Within r²SCAN, a neutral H vacancy (site 2 of 3) in CsB3H8 (Cmcm) (72-atom cell) is found to have a net spin magnetic moment per cell of 1 μ_B and a largest atomic spin magnetic moment of 0.102 μ_B. Mn$_{2}$V$_{2}$Cr$_{3}$Ru (Pmmm) was studied in AM05 (remark: doubtful: it includes the strain energy of another functional's geometry), where its ΔE$_{mix}$ vs. Pmmm V$_{4}$Cr$_{3}$Ru and Pmmm Mn$_{4}$Cr$_{3}$Ru equals -10.18 meV/atom. Within HLE17, a (100)-oriented Ga$_{5}$PSb$_{4}$ surface (Imm2) (film thickness 4.2 Å) is found to have an ionisation energy of 6.14 eV. Within r²SCAN, TiPd7Cu4 (P-3m1) is found to have a formation energy of -0.24 eV atom⁻¹. Within HSE, a neutral Cl vacancy (2-fold site) in Cs2AgCl7 (C2/m) (30-atom cell, from the pure elements) (remark: doubtful: it includes the strain energy of another functional's geometry) is found to have an E$_{form}$ of 0.74 eV. A neutral V$_{As}$ center in Ga$_{2}$PAs (P-4m2) (cell size N$_{atoms}$ = 32) was studied in GGA-PBEsol (remark: doubtful), where its theoretical width of the largest electronic gap close to E$_{F}$ equals 0.243 eV. In experiments on undoped Ga2PAs (alloy, F-43m), the band gap is 2.0 eV (300 K). Within rMS-RPBEl, Pd$_{3}$Ni$_{5}$ (R-3m) (remark: doubtful: it includes the strain energy of another functional's geometry) is found to have a formation energy of 0.04 eV atom⁻¹. Within r²SCAN, a (010)-oriented Y$_{3}$Sc$_{2}$InN$_{6}$ surface (Cmmm) (film thickness 21.3 Å) is found to have an ionisation energy of 3.51 eV. FeRh$_{2}$Pt (I-4m2) was studied in PBEsol+SOC, where its magnetization M equals 0.87 μB/atom. A sheet of Ti2SbTe2 (R-3m) (1 layer) was studied in mBEEF, where its N(E) within ~0.2 eV of E$_{F}$ equals 0.562 states/eV per atom. Pb substituting for In in Mg3In (P63/mmc) (1 in 12) was studied in GGA-PBEsol (remark: doubtful), where its ΔE$_{sub}$ equals 0.10 eV. A neutral V$_{Sc}$ center in ScHfZn$_{2}$ (P4/mmm) (32-atom supercell, referenced to the pure elements) was studied in r²SCAN, where its E$_{form}$ equals 2.39 eV.